Computed values

Formula & Space group & Functional & Result & experiment \\
\hline
wurtzite BAs & P63mc & hybrid DFT (HSE06) & computed least direct gap 2.98 eV; computed band gap with spin-orbit coupling 1.70 eV & BAs (F-43m): smallest direct gap = 4.12 eV (298 K, ellipsometry); BAs (zincblende, F-43m): band gap = 1.83 eV (single crystal, UV-Vis transmission) \\
CaSn$_2$Te$_3$ & I4/mmm & DFT (r2SCAN) & net magnetic moment 0.00 μB/atom & - \\